DFT results

At the PBEsol+DMFT level, tetragonal Zr<sub>4</sub>TiAg in P4/mmm shows a calculated band gap of 0.0 eV.

At the WC level, tetragonal RuAl<sub>2</sub> in I4/mmm (uniaxial strain ∥ [110]: -1.5%) shows a calculated band gap of 0.0 eV. When unstrained RuAl2 (Fddd) is measured, the band gap is 0.3 eV (polycrystal, 95% dense, Arrhenius fit of resistivity above 500 K).

At the DFT-LDA level, rhombohedral ZnSiN<sub>2</sub> in R3m (pressure: 5 GPa) shows a calculated minimum direct band gap of 1.085 eV.

At the HISS level, trigonal Al<sub>3</sub>PAsSb in P3m1 shows a conduction-band effective mass of 0.34 m_e.

According to PET-OMat-S (machine-learned potential), rhombohedral TlBiSe<sub>2</sub> in R3m (remark: without LO-TO splitting) has a maximum zone-center phonon frequency (no LO-TO splitting) of 149 cm^-1.

At the DFT (PBEsol) level, triclinic TaNb<sub>3</sub>N<sub>4</sub>O<sub>4</sub> in P1 shows a highest Γ-point phonon frequency of the simulation cell of 804.2 cm^-1 and an E<sub>mix</sub> (ref. TaNO and NbNO, both P21/c) of 0.097 meV/atom.

According to DFT (PBEsol), Ca2Pd4SiGeP2 in Amm2 has an incompressibility of 117 GPa.

At the HSE06 hybrid DFT level, tetragonal VRh<sub>2</sub>Pt in P4/mmm (remark: doubtful: it includes the strain energy of another functional's geometry) shows a formation enthalpy of -0.5 eV atom⁻¹.

According to optB88-vdW, tetragonal CoNi<sub>2</sub> in I4/mmm (+1% (001) biaxial strain, out-of-plane dimension fixed) has a net magnetic moment μ of 1.0 μ_B/atom.

According to r2SCAN meta-GGA, cubic HfZrZn<sub>2</sub> in Fm-3m has a length of lattice vector a of 6.602 angstrom, a volumetric mass density of 9.244 g/cm3 and a nearest-neighbor distance averaged over all atoms of 2.859 angstrom.

According to r2SCAN meta-GGA, TiMo2Si6 in C222 has a mean density of states in a window of roughly ±0.2 eV centred on E<sub>F</sub> of 0.336 states/eV per atom.

At the optB86b-vdW level, GeSn6C in P3m1 shows a mean density of states in a window of roughly ±0.2 eV centred on E<sub>F</sub> of 0.348 states/eV per atom.

At the PET-OMat-S (machine-learned potential) level, tetragonal ZnHfSb in P4/nmm shows an incompressibility of 78 GPa.

According to DFT-LDA, rhombohedral NaGeSb in R3m has a volume per atom of 27 A^3/atom.

According to rVV10, rhombohedral CO<sub>2</sub> in R-3c has a volume per atom of 14 A^3/atom. Experiment gives CO2 (Pa-3) a volume of 14.82 Å³/atom (150 K, diffraction).

At the DFT (PBEsol) level, tetragonal CaMg<sub>2</sub>NP in P4/mmm shows an incompressibility of 85 GPa.